Q: What does r²SCAN give for HfCrN2 (space group P3m1, trigonal) (in the unit cell of HfWN2)?
A: The net moment is 0.84 μB/atom.

Q: What does PBEsol give for AgTlBi2O7 (space group I-4m2, tetragonal) (at a pressure of 2.5 GPa)?
A: The volume is 14.5 Å³/atom.

Q: What does B3LYP give for AgCd2GaS4 (space group Pmn2_1, orthorhombic)?
A: The computed smallest direct gap is 2.538 eV.
As measured, AgCd2GaS4 (Pmn21) has a band gap of 2.28 eV (single crystal, 297 K, optical absorption edge).

Q: What does PBE+D3(BJ) give for AlBNP (space group P-6m2, hexagonal) (-3% uniaxial strain parallel to [11-20])?
A: The mean transverse strain is 0.500 %.

Task: estimate the PBEsol result for zinc-blende ZnSe (space group F-43m) (+3.6% biaxial strain in the (001) plane, other dimensions held).
Answer: computed smallest direct gap 0.876 eV
When unstrained ZnSe (F-43m) is measured, the band gap is 2.8 eV (0 K).

Q: What does r²SCAN give for hcp tin (relaxed from hcp)?
A: The computed band gap is 0.00 eV.
In the lab, Sn (α, Fd-3m) shows a band gap of 0.0 eV (0 K).

Q: What does MACE-MPA-0 (machine-learned potential) give for HfZr2TaO8 (space group C222)?
A: The lowest optical phonon at the zone centre (negative if imaginary) is 65.37 cm⁻¹.

Q: What does SevenNet-0 (machine-learned potential) give for Na4LiF5 (space group R-3m)?
A: The volume is 12.0 Å³/atom.

Q: What does PBE give for Mg2PCl (space group R3m) (+2.4% biaxial strain in the (0001) plane, other dimensions held)?
A: The computed smallest direct gap is 0.305 eV.

Q: What does rev-vdW-DF2 give for CdSnZnO3 (space group P4mm, tetragonal)?
A: The volume is 15.6 Å³/atom.

Q: What does PBEsol give for Ba2SnPbO6 (space group Fm-3m) (-0.8% biaxial strain in the (110) plane)?
A: The density is 7.889 g/cm³, the mean distance to the nearest neighbour is 2.234 Å, the shortest distance from O to its first shell of neighbours is 2.039 Å, the longest distance from O to its first shell of neighbours is 2.144 Å and the strain normal to the (110) plane is 0.543 %.

Task: estimate the MACE-MPA-0 (machine-learned potential) result for TiTaRuCo (space group P4mm) (+2% biaxial strain in the (110) plane).
Answer: energy relative to the unstrained cell 8.101 meV/atom and mean in-plane stress, positive in tension 4.368 GPa

Q: What does LDA give for In2Bi (space group P6/mmm, hexagonal) (remark: doubtful: it relaxed to a cell whose proportions differ from the given one's by over 8%)?
A: The volume is 27.2 Å³/atom.

Task: estimate the PBE result for Ba2YCu3O8 (space group P4/mmm, tetragonal) (-2% biaxial strain parallel to (001)).
Answer: volume 12.4 Å³/atom

Task: estimate the PET-OMat-S (machine-learned potential) result for MgZn5P (space group P4/mmm, tetragonal) (remark: without LO-TO splitting).
Answer: top optical phonon 248 cm-1

Q: What does WC give for Li2BiNbO6 (space group Fm-3m, cubic) (in the unit cell of Li2TaNbO6) (remark: doubtful)?
A: The hole mass (harmonic mean over directions) is 1.536 m_e.